Calculated properties

WC predicts that a Ba2GaAsP(100) slab in Pmmn (4.3 Å film) (remark: doubtful: it includes the strain energy of another functional's geometry) has a specific surface energy of 0.61 J/m². DFT-r2SCAN gives Al substituting for Zn (next to 4 Se) in Zn4SSe3 in Amm2 (1 in 16) an a-axis length of 3.985 Å, a lattice parameter b of 7.953 Å, a unit-cell edge length c of 11.24 Å, an average distance from the dopant site to its 4 nearest neighbors of 2.411 Å and a lattice volume change on a per-atom basis of 1.647 %. DFT-r2SCAN gives Pb substituting for Y in M'-YTaO4 in P2/c (1 in 4) a substitution energy of 8.39 eV. DFT-PBEsol predicts that Fe2Co3Pd3 in P3m1 has a lowest q = 0 optical phonon frequency ν_opt (minus sign if imaginary) of -67.30 cm^-1. DFT-HSE06 predicts that Ag substituting for Pd (site 3 of 4) in Pd9NiIn2 in P4/mmm (1 in 18) (remark: doubtful: the run may have ended in a false, metastable or unconverged electronic or spin state) has a largest single-site spin moment (m_max) of 1.443 μ_B. r2SCAN+rVV10 gives a Co2PtNi2(10-11) slab in R-3m (8.9 Å film) a density of states within about 0.2 eV of the Fermi energy of 0.921 states/eV per atom, a near-EF spin polarization of -65.29 % and a largest single-site spin moment (m_max) of 2.172 μ_B. r2SCAN0 predicts that BaLaNO in Pca21 has a calculated widest gap in the density of states around EF of 2.879 eV and a calculated gap between the highest occupied and lowest unoccupied levels of 2.879 eV. DFT-PBEsol predicts that AlYO3 in C2/m has a mean atomic volume of 12.3 A^3/atom. Experimentally, AlYO3 (P63/mmc) has a volume of 12.34 Å³/atom (diffraction). DFT-PBEsol gives ZrTi3Co2Ni2Ge4 in Pm a density of states within about 0.4 eV of the Fermi energy of 0.745 states/eV per atom and a ΔE_mix vs. Pmc21 Zr2CoNiGe2 and Pmc21 Ti2CoNiGe2 of 11.16 meV atom⁻¹. DFT-HSE06 gives substitutional gadolinium on the hafnium site (GdHf) in cotunnite HfO2 in Pnma (12.5% Gd) (remark: doubtful) a M_tot per cell of 6.25 μ_B and a largest single-site spin moment (m_max) of 6.836 μ_B. DFT-HSE06 gives a Cs2AuH5(100) slab in I4mm (6.2 Å film) a z_max − z_min of the slab's atomic positions of 5.000 Å and a minimum distance between any two atoms of 1.625 Å. LDA+U predicts that a CoI2O6(001) slab in P21 (9.3 Å film) has a largest single-site spin moment (m_max) of 2.672 μ_B.